First-principles data

formula	symmetry	case	observed	method	remark	result
P63mc PbI2(0001) [4H polytype] on P63/mmc MoS2(0001)	-	-	-	r2SCAN+rVV10	-	work of separation 0.207 J/m²; shortest distance across 3.68 Å; interface dipole -0.0712 eV
SrO(100)/Rb₂PtS₂(001) interface	-	-	-	r2SCAN+rVV10	-	work of separation 0.416 J/m²; shortest distance across 2.71 Å; interface dipole 1.10 eV
Mo(110)/MgF₂(100) Schottky contact	-	-	-	r2SCAN+rVV10 with HSE06 band edges	this method failed a lab check: a barrier's change between two metals on one substrate	electron barrier 2.79 eV; hole barrier 6.84 eV
monolayer PtSe2 on TiSe2	-	-	-	r2SCAN+rVV10	-	unrelaxed work of separation 0.270 J/m²; spacing 3.34 Å; work function of the contact 5.53 eV; change of vacuum level on adding the sheet -0.158 eV
Ga₂ZnNi₅	Cmmm	-	-	DFT (r2SCAN)	-	work of adhesion to GaN(10−10) by r2SCAN 1.77 J/m²
FePt(001)/BaZrO₃(100) interface	-	-	-	r2SCAN+rVV10	this method failed a lab check: work of separation	work of separation 1.50 J/m²
LaBN2	P-1	-	-	DFT (r2SCAN)	-	density 5.78 g/cm³; energy above competing phases -12 meV/atom; cohesive energy 6.49 eV/atom
PbTiO3/KNb0.5Sb0.5O3 on KNb0.5Sb0.5O3(001)	-	-	-	a dielectric-dependent hybrid + SOC	-	hole barrier from the first layer into the second 1.43 eV; calculated first layer's gap 2.38 eV; calculated second layer's gap 4.53 eV
InTa/HfO₂	-	-	-	DFT (r2SCAN)	a learned potential made the glass	work function of the parted electrode 4.19 eV; unrelaxed work of separation 0.672 J/m²
Be₂OsNi₂Pa(201) slab	Cmmm	spin-unpolarized	-	DFT (LDA)	-	work function 4.4 eV
BP(001)/Cu interface	-	-	-	DFT (r2SCAN)	-	interface energy 1.35 J/m²
ZnTe(110)/LuNiSb(110)	-	-	-	r2SCAN+rVV10 with HSE06 band edges	-	valence offset (film less substrate) -1.44 eV; conduction offset (film less substrate) 0.252 eV
ZnWO₄(010)/SiO₂(001) [I4̄2d] interface	-	-	-	r2SCAN+rVV10	-	shortest distance across 1.72 Å; interface dipole -3.08 eV
2D heterostructure PbBi₂Te₄/SnS₂	-	-	-	r2SCAN+rVV10 with HSE06 band edges	this method failed a lab check: barrier for holes	hole barrier from the lower sheet into the upper -1.63 eV
junction between ZnₓCd₁₋ₓSe (x = 0.4375) and ZnTe, strained to InP (001)	-	-	-	HSE06 + SOC	-	electron barrier from the first layer into the second 1.32 eV; hole barrier from the first layer into the second -0.982 eV; calculated first layer's gap 1.68 eV; calculated second layer's gap 2.02 eV
LaS(100)/CaS(100) interface	-	-	-	r2SCAN+rVV10	-	shortest distance across 2.86 Å; interface dipole -0.213 eV
Fm-3m CdF2(110) on P3221 SiO2(10-10)	-	-	-	r2SCAN+rVV10 with HSE06 band edges	-	valence offset (film less substrate) -1.87 eV; conduction offset (film less substrate) -4.51 eV
TeO₃(011̄2)/ZnO(101̄0)	-	-	-	r2SCAN+rVV10 with HSE06 band edges	-	valence offset (film less substrate) -1.89 eV; conduction offset (film less substrate) -1.27 eV
P-6m2 WN(0001) on Fm-3m Al(111)	-	-	-	r2SCAN+rVV10	-	work of separation 5.25 J/m²; shortest distance across 2.75 Å; contact potential 1.25 eV
Y₂BiO₂(001)/SnO₂(100) Schottky contact	-	-	-	r2SCAN+rVV10 with HSE06 band edges	this method failed a lab check: a barrier's change between two metals on one substrate	electron barrier -0.899 eV; hole barrier 3.75 eV
BaSnO₃(100)/monoclinic Al₂O₃(100)	-	-	-	r2SCAN+rVV10 with HSE06 band edges	-	valence offset (film less substrate) 0.363 eV; conduction offset (film less substrate) -3.69 eV
Si(110)/Pd interface	-	-	Pd on Si: Schottky barrier for electrons = 0.71 eV (n-type, internal photoemission), Schottky barrier for holes = 0.488 eV (p-type, I-V)	r2SCAN with HSE06 band edges	-	electron barrier 0.584 eV; hole barrier 0.535 eV
NbSe₂(0001)/SnO₂(101) interface	-	-	-	r2SCAN+rVV10	this method failed a lab check: work of separation	work of separation 0.441 J/m²
Pt10In3Sn3	R3m	-	-	DFT (r2SCAN)	-	net moment 0.0 μB per atom
KH(110)/Cu₃NbS₄(110), coincidence cell 2	-	-	-	r2SCAN+rVV10 with HSE06 band edges	-	valence offset (film less substrate) 1.58 eV; conduction offset (film less substrate) 3.51 eV
Pt(001)/MgGa₂O₄(001) (spinel type) interface	-	-	-	r2SCAN+rVV10	-	spacing 2.19 Å
L12 TaCo3	Pm-3m	-	volume = 12.36 Å³/atom (diffraction)	DFT (r2SCAN)	-	volume 12 Å³ per atom
Fm-3m Ni(100) on Fm-3m CaS(100)	-	-	-	r2SCAN+rVV10 with HSE06 band edges	this method failed a lab check: a barrier's change between two metals on one substrate	electron barrier 0.230 eV; hole barrier 3.17 eV
YF₃(010)/cubic HfO₂(110)	-	-	-	r2SCAN+rVV10 with HSE06 band edges	-	valence offset (film less substrate) -3.63 eV; conduction offset (film less substrate) 1.26 eV
KMgF₃(100)/SiS₂(010)	-	-	-	r2SCAN+rVV10 with HSE06 band edges	-	valence offset (film less substrate) -1.79 eV; conduction offset (film less substrate) 4.13 eV
LiB₃O₅(100)/cubic LaAlO₃(110)	-	-	-	r2SCAN+rVV10 with HSE06 band edges	-	valence offset (film less substrate) -1.28 eV; conduction offset (film less substrate) 2.27 eV
LaOF(100)/cubic Pr₂O₃(110) interface	-	-	-	r2SCAN+rVV10	-	work of separation 2.21 J/m²; shortest distance across 2.31 Å; interface dipole 0.191 eV